Compound, Space group, Case, experiment, Functional, Remark, Result
Fe2Co2PtNi, #99, -, -, SevenNet-0 (machine-learned potential), -, average volume per atom 12 Å³/atom
hexagonal PdTe, -, -, formation enthalpy = -39 kJ/mol (298 K), DFT-PBEsol, -, E_f -0.4 eV/atom
Ge7S3Se4, #160, "ordered, space group R3m, 29% unlike pairs", -, DFT-PBE, -, E_f -0.3 eV/atom
fcc Co, -, -, "C12 = 160 GPa (298 K), C44 = 92 GPa (298 K); Co (cubic close-packed (fcc), nanocrystalline, Fm-3m): ordered moment = 1.8 μB (film, 21.6 nm, for Co, 300 K, SQUID magnetometry)", DFT-PBEsol, -, elastic stiffness constant C12 202.1 GPa; elastic stiffness constant C44 161.4 GPa; largest atomic spin magnetic moment 1.644 μB
Sn3Ge3N8, #6, -, -, BLYP, doubtful: it includes the strain energy of another functional's geometry, E_f 0.3 eV/atom
RbCuF3, Pm-3m, -, -, DFT-PBEsol, -, average volume per atom 13 Å³/atom
AlN, -, -2% uniaxial deformation along [0001], -, PET-OMat-S (machine-learned potential), -, minimum optical phonon frequency ω_min at the Γ point (imaginary modes negative) 239.1 cm^-1
MgSn2Cd2S5, #44, -0.8% isotropic strain within the (010) plane, -, DFT (LDA), -, "density of electronic states g(E) within roughly 0.2 eV on either side of the Fermi level 0.135 states/eV per atom; strain energy E_s 1.479 meV atom⁻¹; average in-plane normal stress (+ tensile, − compressive) -1.441 GPa"
HfTiVN3, #15, -, -, DFT-PBE, -, E_f -1.5 eV/atom
C15 ZrV2, Fd-3m, +1% biaxial strain in the (110) plane, -, SCAN, -, "density of electronic states g(E) within roughly 0.2 eV on either side of the Fermi level 1.914 states/eV per atom; strain energy E_s -0.506 meV atom⁻¹; average in-plane normal stress (+ tensile, − compressive) -0.517 GPa"
VWMo2S8, #187, with the lattice vectors of TaWMo2S8, -, optB88-vdW, -, density of electronic states g(E) within roughly 0.4 eV on either side of the Fermi level 0.155 states/eV per atom; electron spin polarization in an energy window around E_F -22.43 %; largest atomic spin magnetic moment 0.774 μB
2H-AlP, -, -3.6% isotropic strain within the (11-20) plane, -, LAK, -, minimum optical phonon frequency ω_min at the Γ point (imaginary modes negative) 103.7 cm^-1